Simulation summary

In experiments on unstrained LiTaO3 (R3c), the volume is 10.56 Å³/atom (diffraction). Calculations on ferroelectric lithium tantalate (R3c, no. 161) (-3% uniaxial strain along [0001]) with PET-OMat-S (machine-learned potential) yield a mean atomic volume of 10.7 Å³ per atom.
Calculations on AsGaIn4Sb4 (Imm2, no. 44) (+2.4% biaxial strain in the (001) plane) with r2SCAN yield a softest optical mode frequency at q = 0 (negative if unstable) of 37.51 1/cm.
With AM05, we obtain for VAlO3 (R-3) an average DOS within approximately ±0.2 eV of the Fermi level of 0.611 states/eV per atom, a spin polarisation near the Fermi level of 99.77 % and a maximum local spin moment of 1.796 μ_B.
With r2SCAN, we obtain for PtSiTi (F-43m, no. 216) (at 4 GPa) a softest optical mode frequency at q = 0 (negative if unstable) of 267.4 1/cm, an isotropic average of the lattice thermal conductivity tensor at room temperature of 34.06 W/m-K and an orientation-averaged phonon thermal conductivity at room temperature for isotopically pure material of 35.75 W/m-K.
With HSE06, we obtain for InMg2 (I4/mmm, no. 139) (remark: doubtful: it includes the strain energy of another functional's geometry) a heat of formation of -0.09 eV atom⁻¹.
With PBEsol, we obtain for Ag3CuTi2 (P-6m2, no. 187) (+0.75% biaxial strain in the (11-20) plane) a mean atomic volume of 15.7 Å³ per atom.
Measurements on AlCu3 (phase not stated) find a formation enthalpy of -0.182 eV/atom (298 K). With MS2, we obtain for L12 AlCu3 a heat of formation of -0.20 eV atom⁻¹.
Calculations on W2Al (P-3m1) with SevenNet-0 (machine-learned potential) yield a heat of formation of -0.12 eV atom⁻¹.
Calculations on InO6ScZn3 (R3m, no. 160) (at 8 GPa) with r2SCAN+rVV10 yield a mean atomic volume of 11.7 Å³ per atom.
Calculations on InLaNY2 (P4/mmm, no. 123) with PBEsol yield a crystallographic density Dx of 6.386 g/cm³, an average nearest-neighbour interatomic distance of 2.624 Å, a lattice parameter along the a axis of 4.808 Å, a c of 5.012 Å, an average distance from La to its 2 nearest neighbors of 2.506 Å and an average distance from Y to its 2 nearest neighbors of 2.404 Å.
With r2SCAN, we obtain for CaMgO2 (Pmmn, no. 59) a heat of formation of -3.04 eV atom⁻¹.
Calculations on GaO4ScZn (R3m, no. 160) with r2SCAN+D3(BJ) yield a calculated lowest direct bandgap of 2.938 eV.
When unstrained Nb2O5 (B, C2/c) is measured, the refractive index is 2.64 (at 632.8 nm). With r2SCAN, we obtain for R-niobium pentoxide (C2/m, no. 12) (+2% uniaxial strain along [010]) a softest optical mode frequency at q = 0 (negative if unstable) of 125.6 1/cm, a mean high-frequency relative permittivity of 4.735 and a directionally averaged long-wavelength refractive index of 2.176.
With LDA+SOC, we obtain for NbO (R-3m) (remark: without LO-TO splitting) an ω_max(Γ) of 414 1/cm.
Calculations on Al2Ga2N3P (Cm, no. 8) with LDA yield a heat of formation of -0.83 eV atom⁻¹.
With r2SCAN, we obtain for GeIrTi (P-6m2, no. 187) a heat of formation of -0.75 eV atom⁻¹.
With DSH+SOC, we obtain for PbCdSn2Se4 (C2/m) a calculated lowest direct bandgap of 0.673 eV.
Calculations on Br5ClCs2Rh (I4mm, no. 107) with r2SCAN yield a transverse acoustic velocity vT in polycrystalline form of 1.082 km/s and an elastic-constant Debye temperature TD of 111.6 K.
Calculations on Ti2ZrNi4Sb4 (I-42m) with HSE06 yield a crystallographic density Dx of 7.342 g/cm³, an average nearest-neighbour interatomic distance of 2.519 Å, a lattice parameter along the a axis of 5.929 Å, a c of 11.69 Å and an average distance from Ti to its 4 nearest neighbors of 2.507 Å.
With r2SCAN, we obtain for Bi6O12W (R-3, no. 148) (+4.5% shear strain between [1-100] and [11-20]) an E_strain of 2.697 meV/atom and a shear stress component of 1.212 GPa.
Experiment gives InGaZnO4 (R-3m) a band gap of 3.5 eV (single crystal). Calculations on InGaZnO4 (IGZO) (R3m, no. 160) with TASK yield a calculated band-gap energy of 2.66 eV.
With r2SCAN, we obtain for SrSnO2 (Pmmn) (remark: without LO-TO splitting) an ω_max(Γ) of 688 1/cm.
Calculations on PtS3TeZr (P3m1, no. 156) with rVV10 (remark: without LO-TO splitting) yield an ω_max(Γ) of 314 1/cm.
With r2SCAN, we obtain for Cd3MgS4 (P-43m, no. 215) (-2.4% biaxial strain in the (001) plane) a mean atomic volume of 24.3 Å³ per atom.
With r2SCAN, we obtain for CsIrSe2 (R3m, no. 160) a heat of formation of -0.73 eV atom⁻¹.
Calculations on PtSrTa (P4/nmm, no. 129) with HSE06 yield a mean atomic volume of 25.7 Å³ per atom.
With PET-MAD-S 1.6 (machine-learned potential), we obtain for In2Sb2Te3Se3 (Pm) (remark: doubtful: it includes the strain energy of another functional's geometry) a formation energy referenced to the R3m phases of InSbTe3 and InSbSe3 of 9.126 meV/atom.
In the lab, unstrained NiTi (P21/m) shows a volume of 13.73 Å³/atom (diffraction). Calculations on B33 NiTi (Cmcm, no. 63) (-1.5% biaxial strain in the (001) plane) with PBEsol yield a mean atomic volume of 13.1 Å³ per atom.
With r2SCAN+D3(BJ), we obtain for BrCu2I (P4_2cm, no. 101) (remark: doubtful) a CBM effective mass of 0.45 m₀.
With optB88-vdW, we obtain for Mg2SSe (R-3m, no. 166) (-1% biaxial strain in the (0001) plane) a mean atomic volume of 19.3 Å³ per atom.
Calculations on YHfB4 (P6/mmm) (2 + 2 superlattice) with PET-OMAD-S (machine-learned potential) yield a mean atomic volume of 10.7 Å³ per atom.
With PBEsol+D3, we obtain for Ag2SrZn2 (I4/mmm, no. 139) (remark: doubtful: it includes the strain energy of another functional's geometry) a heat of formation of -0.21 eV atom⁻¹.